Calculated properties

Within DFT-PBE, Al1 N3 Sc2 (C2/c, #15) is found to have a calculated minimum direct band gap of 1.559 eV.
Within DFT-PBEsol, Ge2 La1 Ru2 (I4/mmm, #139) (under biaxial strain of +2% in the (110) plane) is found to have a density of states within about 0.2 eV of the Fermi energy of 0.485 states/eV per atom, an elastic strain energy of 11.29 meV atom⁻¹ and a ⟨σ_∥⟩ (tension positive) of 4.682 GPa.
Hf1 Ta2 (Fd3̄m, #227) was studied in DFT-r2SCAN, where its V/N equals 19.8 Å^3/atom.
A two-dimensional crystal of Lu1 S2 Se2 Ta1 (both in-plane lattice constants changed by +0.5%) was studied in DFT-PBEsol, where its density of states within about 0.2 eV of the Fermi energy equals 0.132 states/eV per atom, its elastic strain energy equals 0.309 meV atom⁻¹ and its mean normal membrane stress (tension positive) equals 0.353 N/m.
Within DFT-r2SCAN, a two-dimensional crystal of ordered Hf₀.₅Zr₀.₅SeTe is found to have a density of states within about 0.2 eV of the Fermi energy of 0.113 states/eV per atom.
Within DFT-PBE, Ag1 Ta2 (I4/mcm, #140) is found to have a ρ_calc of 14.23 g cm⁻³, a ⟨d_NN⟩ of 2.679 angstrom, a unit cell dimension a of 6.561 angstrom, a lattice constant c of 5.095 angstrom and a mean distance d_avg of the 10 nearest atoms from the Ag site of 2.758 angstrom.
When Ni (Fm-3m) is measured, the volume is 10.94 Å³/atom (293 K, diffraction). Ni (nickel) was studied in DFT-PBEsol, where its V/N equals 10.4 Å^3/atom.
Cd4SSe3 (Cm) was studied in HSE06@PBE, where its calculated energy gap equals 1.54 eV.
Within DFT-PBE, SnSiC2 (P63mc) (-1% uniaxial strain along [0001]) is found to have an average Poisson strain of 0.143 %.
As1 Co1 O5 Sr1 (C2, #5) was studied in PBE+U, where its max. atomic spin moment m_s equals 2.930 μ_B.
YCu4Al8 (I4/mmm) was studied in DFT-PBEsol, where its density of states within about 0.4 eV of the Fermi energy equals 0.266 states/eV per atom.
Experiment gives unstrained Hg1 Mn1 (Pm-3m) an ordered moment of 3.9 μB (for Mn, neutron diffraction). Within DFT-PBE, Hg1 Mn1 (P4/mmm, #123) (in the unit cell of PdHg) is found to have a density of states within about 0.2 eV of the Fermi energy of 0.843 states/eV per atom, an average v_F of 4.459 10⁵ m/s, a spin polarization ratio near the Fermi energy of -59.17 %, a max. atomic spin moment m_s of 3.631 μ_B, a Hill-averaged shear modulus G_H of 28.13 GPa and a VRH-averaged elastic modulus E of 75.84 GPa.